First-principles data

Ga$_{3}$P$_{2}$As (P3m1), (11$\bar{2}$0) slab, 5.8 Å film by DFT (LDA) => ionization potential (IP) 5.4 eV
ordered Cd$_{0.5}$Zn$_{0.5}$Te (P3m1), (11$\bar{2}$0) slab, 9.0 Å film by PBE+D3(BJ) => ionization potential (IP) 5.3 eV
MoSSe (P-3m1), sheet, 2 layers by DFT (LDA) => ionization potential (IP) 6.0 eV
2H-SnS2 (P-3m1), sheet, 4 layers by optB86b-vdW => ionization potential (IP) 6.7 eV; vs expt.: SnS2 (P-3m1): ionisation energy 6.44 eV (single crystal, 300 K, slight surface contamination, possible band bending, XPS)
HfSiO4 (P63mc), (10-10) surface, 5.1 Å film by hybrid DFT (HSE06) => ionization potential (IP) 8.8 eV
monoclinic zirconia (P2$_{1}$/c), (001) slab, 10.6 Å film by DFT (r2SCAN) (remark: doubtful: the cells may differ in a second way, such as a distortion that only some of them made, so their differences needn't come from the stated change) => ionization potential (IP) 7.4 eV
Mg$_{2}$SnSiN$_{4}$ (I$\bar{4}$), (100) slab, 9.5 Å film by WC => ionization potential (IP) 5.2 eV
ilmenite cadmium metastannate (R$\bar{3}$), (11$\bar{2}$0) slab, 11.0 Å film by DFT (PBEsol) => ionization potential (IP) 6.9 eV
tetragonal zirconium oxysulfide (P4/nmm), (100) slab, 14.4 Å film by DFT (LDA) => ionization potential (IP) 6.3 eV
BaLa$_{2}$HfO$_{6}$, slab model of the (001) surface, about 9 Å thick (on the ordered crystal's own axes), with Y for the outermost La by r²SCAN+rVV10 => ionization potential (IP) 5.0 eV
β-hafnium nitride iodide, freestanding sheet, 1 layer by DFT (LDA) => ionization potential (IP) 5.2 eV
ordered PbTe$_{0.5}$S$_{0.5}$ (R$\bar{3}$m), (11$\bar{2}$0) slab, 8.9 Å film by HSE06@PBE => ionization potential (IP) 5.1 eV
CdPbSSe (R3m), (11$\bar{2}$0) slab, 4.1 Å film by HSE06@PBE => ionization potential (IP) 5.6 eV
α-quartz germanium dioxide (P3$_{2}$21), (0001) slab, 5.7 Å film by HSE06@PBE => ionization potential (IP) 9.5 eV
boron nitride (Fmm2), freestanding sheet, 2 layers by DFT (LDA) => ionization potential (IP) 6.0 eV
HfSSe (P3m1), freestanding sheet, 2 layers by DFT (LDA) (remark: doubtful) => ionization potential (IP) 5.8 eV
SrS, (110) film, about 8 Å thick, with Ba for the outermost Sr by optB88-vdW => ionization potential (IP) 3.8 eV
ordered Zn$_{0.75}$Cd$_{0.25}$Cl$_{2}$ (R$\bar{3}$m), freestanding sheet, 2 layers by rev-vdW-DF2 => ionization potential (IP) 8.0 eV
tetragonal scheelite BiVO4 (I41/a), (001) surface, 11.6 Å film by DFT (PBEsol) => ionization potential (IP) 7.2 eV
In$_{2}$AlNP$_{2}$ (P3m1), (11$\bar{2}$0) slab, 7.7 Å film by PBE+D3(BJ) => ionization potential (IP) 5.3 eV
Ga$_{3}$PAs$_{2}$ (P6$_{3}$mc), (10$\bar{1}$0) slab, 3.4 Å film by DFT (PBEsol) => ionization potential (IP) 5.3 eV
ordered Ga$_{0.5}$Al$_{0.5}$N (Pmn2$_{1}$), (100) slab, 9.4 Å film by DFT (LDA) => ionization potential (IP) 6.2 eV
rock-salt AgCl (Fm-3m), (001) surface, 5.4 Å film by DFT (PBEsol) => ionization potential (IP) 5.7 eV; vs expt.: AgCl (Fm-3m): ionisation energy 6 eV (photoemission threshold)
rh-indium oxide, (0001) slab, 9.7 Å film by DFT (PBEsol) => ionization potential (IP) 6.5 eV; vs expt.: In2O3 (Ia-3): ionisation energy 8.15 eV
CsCNS (Pnma), (100) slab, 4.0 Å film by PBE0@PBE => ionization potential (IP) 7.0 eV
InGaP2 (P3m1), (11-20) surface, 8.1 Å film by DFT (PBE) => ionization potential (IP) 5.4 eV
indium monoselenide (R3m), freestanding sheet, 3 layers by optB88-vdW => ionization potential (IP) 5.8 eV
Cd$_{5}$S$_{2}$Se$_{2}$Te (Imm2), (100) slab, 6.4 Å film by DFT (PBEsol) => ionization potential (IP) 5.7 eV
beta-gallium telluride, freestanding sheet, 4 layers by optB86b-vdW => ionization potential (IP) 4.8 eV; vs expt.: GaTe (C2/m): ionisation energy 4.95 eV
wurtzite aluminum arsenide (P6$_{3}$mc), (10$\bar{1}$0) slab, 3.5 Å film by PBE+D3(BJ) => ionization potential (IP) 5.5 eV; vs expt.: AlAs (F-43m): ionisation energy 6 eV
2H-tungsten disulfide, freestanding sheet, 2 layers by DFT (LDA) => ionization potential (IP) 5.5 eV; vs expt.: WS2 (R3m): ionisation energy 5.74 eV (film, 1 layer)
InGaAlAs$_{3}$ (Cm), (010) slab, 4.2 Å film by HSE06@PBE => ionization potential (IP) 5.7 eV